{"compound": "Ti2Cu3Ga", "space_group": "P4/mmm", "method": "LDA", "remark": "doubtful", "volume [Å³ per atom]": 13.2}
{"compound": "orthorhombic PtRhFeV", "space_group": "Pmmm", "system": "uniaxial [001] strain of +0.5%", "method": "GGA-PBEsol", "remark": "doubtful", "volume [Å³ per atom]": 13.2}
{"compound": "trigonal Al2BP3", "space_group": "P3m1", "system": "uniaxial [0001] strain of +2%", "method": "rSCAN", "volume [Å³ per atom]": 17.8}
{"compound": "cubic AgPd7", "space_group": "Fm-3m", "method": "GFN1-xTB (tight binding)", "volume [Å³ per atom]": 16.2}
{"compound": "tetragonal In5CuY", "space_group": "P4/mmm", "method": "LDA", "volume [Å³ per atom]": 21.8}
{"compound": "L12 Ni3Ti", "method": "r²SCAN", "volume [Å³ per atom]": 11.4, "lab value": "Ni3Ti (P63/mmc): volume = 11.67 Å³/atom (diffraction)"}
{"compound": "tetragonal ordered Ga0.75Al0.25P", "space_group": "P-4m2", "system": "+0.75% (001) biaxial strain", "method": "LAK", "volume [Å³ per atom]": 21.1}
{"compound": "Al2PSbO8", "space_group": "Cmmm", "method": "r²SCAN", "volume [Å³ per atom]": 9.1}
{"compound": "Mg2SiO4", "space_group": "I-42d", "method": "r²SCAN", "volume [Å³ per atom]": 11.1, "lab value": "Mg2SiO4 (Pnma): volume = 10.36 Å³/atom (295 K, diffraction)"}
{"compound": "monoclinic Rb2GeSeTe", "space_group": "P2_1/m", "method": "r²SCAN", "volume [Å³ per atom]": 40.6}
{"compound": "LaYO3", "space_group": "P-3m1", "system": "at 5 GPa", "method": "r²SCAN", "volume [Å³ per atom]": 14.4}
{"compound": "monoclinic ordered Pd2In0.5Ga0.5Al2", "space_group": "C2/m", "system": "uniaxial [001] strain of -3%", "method": "SOGGA", "volume [Å³ per atom]": 16.2}